Simulation summary

monoclinic CaMnBeP2 in P21/m by r2SCAN meta-GGA → maximum magnetic moment on an individual atom 3.74 μ_B, μ_0M_s 0.00 T, energy by which FM order is favored over the best competing order -343 meV per magnetic atom
tetragonal AuCrF3 in P4/mmm by r2SCAN+U → maximum magnetic moment on an individual atom 2.85 μ_B, μ_0M_s 0.00 T, unsigned degree of spin polarisation at E_F 0.00 %
hexagonal CoNb8N9 in P-6m2 by DFT (PBEsol) → maximum magnetic moment on an individual atom 1.07 μ_B, μ_0M_s 0.00 T, unsigned degree of spin polarisation at E_F 0.00 %, energy by which FM order is favored over the best competing order -7 meV per magnetic atom
tetragonal MnScN2 in I41/amd by r2SCAN meta-GGA → maximum magnetic moment on an individual atom 3.28 μ_B, μ_0M_s 0.00 T, unsigned degree of spin polarisation at E_F 0.00 %, energy by which FM order is favored over the best competing order -23 meV per magnetic atom
W5O12 in Pbcn by r2SCAN+U → maximum magnetic moment on an individual atom 1.36 μ_B, μ_0M_s 0.00 T, energy by which FM order is favored over the best competing order -33.2 meV per magnetic atom
tetragonal Fe2Pd3CuAl6 in P4/mmm by r2SCAN meta-GGA → maximum magnetic moment on an individual atom 1.42 μ_B, μ_0M_s 0.00 T, unsigned degree of spin polarisation at E_F 0.00 %, energy by which FM order is favored over the best competing order -105 meV per magnetic atom
tetragonal Cr2VO6 in P42/mnm by r2SCAN+U → maximum magnetic moment on an individual atom 2.09 μ_B, μ_0M_s 0.67 T, unsigned degree of spin polarisation at E_F 100 %, energy by which FM order is favored over the best competing order 48 meV per magnetic atom
TiFeRh3ZnAl2 in Pmm2 by r2SCAN meta-GGA → maximum magnetic moment on an individual atom 2.20 μ_B, μ_0M_s 0.00 T, unsigned degree of spin polarisation at E_F 0.00 %, energy by which FM order is favored over the best competing order -43.7 meV per magnetic atom
monoclinic TiAu6 in C2/m by r2SCAN meta-GGA → maximum magnetic moment on an individual atom 0.45 μ_B, μ_0M_s 0.00 T, unsigned degree of spin polarisation at E_F 0.00 %, energy by which FM order is favored over the best competing order -5 meV per magnetic atom
monoclinic V2Au3P3 in P21/m by r2SCAN+rVV10 → maximum magnetic moment on an individual atom 0.84 μ_B, μ_0M_s 0.00 T, unsigned degree of spin polarisation at E_F 0.00 %, energy by which FM order is favored over the best competing order -9 meV per magnetic atom
tetragonal lithium manganese(III) oxide by r2SCAN+U → maximum magnetic moment on an individual atom 3.30 μ_B, μ_0M_s 0.00 T, energy by which FM order is favored over the best competing order -57.2 meV per magnetic atom; vs measured: LiMnO2 (Pmmn): ordered moment = 3.69 μB (for Mn, 11 K, neutron powder diffraction)
CrO(PO4) in Pnma by r2SCAN+U → maximum magnetic moment on an individual atom 0.83 μ_B, μ_0M_s 0.00 T, energy by which FM order is favored over the best competing order -6 meV per magnetic atom
orthorhombic CaMnTiN3 in Cmcm by r2SCAN meta-GGA → maximum magnetic moment on an individual atom 2.10 μ_B, μ_0M_s 0.00 T, unsigned degree of spin polarisation at E_F 0.00 %, energy by which FM order is favored over the best competing order -185 meV per magnetic atom
tetragonal Ba4CoS5 in P4/mmm by r2SCAN meta-GGA → maximum magnetic moment on an individual atom 1.11 μ_B, μ_0M_s 0.00 T
orthorhombic MnFe in Imma by r2SCAN meta-GGA → maximum magnetic moment on an individual atom 3.54 μ_B, μ_0M_s 0.00 T, unsigned degree of spin polarisation at E_F 0.00 %, energy by which FM order is favored over the best competing order -75 meV per magnetic atom
triclinic MnRuF5 in P-1 by r2SCAN+U → maximum magnetic moment on an individual atom 4.17 μ_B, μ_0M_s 0.00 T, energy by which FM order is favored over the best competing order -8.3 meV per magnetic atom